Simulation summary

DFT-r2SCAN predicts that triclinic Li2BiIO5 [P-1, No. 2] has a mean atomic volume of 13.4 Å^3/atom.

r2SCAN+U predicts that triclinic NiSi2O5 [P1, No. 1] has a mean atomic volume of 13.9 Å^3/atom.

DFT-r2SCAN gives Rh2SbTe6 [R-3] a mean atomic volume of 27.0 Å^3/atom.

r2SCAN+U gives grattarolaite (Fe3O3(PO4)) a mean atomic volume of 11.6 Å^3/atom. When it is measured, the volume is 11.54 Å³/atom (diffraction).

DFT-r2SCAN gives Cu5RuO4 [C2/m] a mean atomic volume of 11.6 Å^3/atom.

r2SCAN+U gives CoPd2HfO6 [C2/m] a mean atomic volume of 11.4 Å^3/atom.

DFT-r2SCAN gives monoclinic CaSiO2 [P21, No. 4] a mean atomic volume of 14.7 Å^3/atom.

DFT-r2SCAN gives monoclinic Bi2O3 (bismuth oxide) [P21/m, No. 11] a mean atomic volume of 16.6 Å^3/atom. In the lab, Bi2O3 (P-421c) shows a volume of 16.88 Å³/atom (diffraction).

r2SCAN+rVV10 gives orthorhombic Sc2WN4 (scandium tungsten nitride) [Imma, No. 74] a mean atomic volume of 12.3 Å^3/atom.

DFT-r2SCAN predicts that orthorhombic CuSi3 (copper silicide) [Cmcm, No. 63] has a mean atomic volume of 16.6 Å^3/atom.

DFT-r2SCAN gives cubic V6InSb (vanadium indium antimonide) [Pm-3, No. 200] a mean atomic volume of 15.8 Å^3/atom.

r2SCAN+rVV10 predicts that Ag3RhHfO5 [P-1] has a mean atomic volume of 13.0 Å^3/atom.

DFT-r2SCAN predicts that LaGaO3 [P4/mbm] has a mean atomic volume of 11.8 Å^3/atom. Experiment gives LaGaO3 (Pnma) a volume of 11.78 Å³/atom (diffraction).

r2SCAN+rVV10 predicts that HgThSe4 [C2/m] has a mean atomic volume of 28.4 Å^3/atom.

DFT-r2SCAN predicts that rhombohedral Ti2In2N (titanium indium nitride) [R-3m, No. 166] has a mean atomic volume of 16.5 Å^3/atom.

DFT-r2SCAN gives Zr5B3 [R-3m] a mean atomic volume of 16.2 Å^3/atom.

DFT-r2SCAN gives monoclinic K4BN2Cl [C2/m, No. 12] a mean atomic volume of 20.9 Å^3/atom.

DFT-r2SCAN predicts that tetragonal CaCuSnS2 (calcium copper tin sulfide) [P4/nmm, No. 129] has a mean atomic volume of 21.9 Å^3/atom.

r2SCAN+rVV10 gives Al2SiO5 [Pnnm] a mean atomic volume of 10.6 Å^3/atom. Measurements on it find a volume of 10.71 Å³/atom (295 K, diffraction).

DFT-r2SCAN gives trigonal ScNi2Al2Si (scandium nickel aluminum silicide) [P3m1, No. 156] a mean atomic volume of 14.4 Å^3/atom.

r2SCAN+rVV10 predicts that In2SbSe5 [Pm] has a mean atomic volume of 27.5 Å^3/atom.

DFT-r2SCAN gives YCoHfN3 [Pmmn] a mean atomic volume of 11.5 Å^3/atom.

r2SCAN+rVV10 predicts that Bi2IrO5(O2) [P1] has a mean atomic volume of 12.6 Å^3/atom.

DFT-r2SCAN gives tetragonal Cr3SnN (chromium tin nitride) [P-4m2, No. 115] a mean atomic volume of 13.9 Å^3/atom.